* hafnium selenide HfSe3 [Cmcm], biaxial ε∥ = +1%, (010) plane: HSE06+D3 calculated energy band gap 0.98 eV; vs experimental value: unstrained HfSe3 (P21/m): band gap = 1.02 eV
* C20Cl14N4 [P-1], P = 3 GPa: DD-RSH-CAM calculated minimum direct energy gap 2.999 eV
* lead cadmium fluoride PbCdF4 [P4/mmm]: HSE06+BSE EB of the lowest-lying direct exciton 0.598 eV, energy of the first bright exciton 4.533 eV, RI at 589 nm (incl. excitons) 1.880
* tungsten titanium silicide WTiSi2 [Pmn2_1]: r2SCAN maximum distance from W to its first-shell neighbors 2.561 Å
* MgCd4S3Se2 [C2/m]: PBEsol near-Fermi-level density of states (DOS, window half-width ≈ 0.2 eV) 0.048 states/eV per atom
* intermetallic CdMnSn [P4/nmm]: r2SCAN (remark: not the ground state) E_form -0.01 eV/atom
* rock salt LaS: PBEsol VRH Poisson's ratio 0.292, longitudinal wave velocity of the polycrystalline aggregate 5.050 km s⁻¹, S-wave velocity of the polycrystalline material 2.736 km s⁻¹, elastic Debye temperature θD 313.1 K; vs experimental value: Debye temperature = 276 K (calorimetric, low-temperature specific heat)
* barium copper arsenide BaCuAs [I4_1md]: MACE-MPA-0 (machine-learned potential) G_VRH 29.16 GPa, VRH-averaged elastic modulus E 71.93 GPa, elastic stiffness coefficient c11 77.57 GPa, elastic stiffness coefficient c12 25.42 GPa, elastic stiffness coefficient c13 24.79 GPa, elastic stiffness coefficient c33 102.4 GPa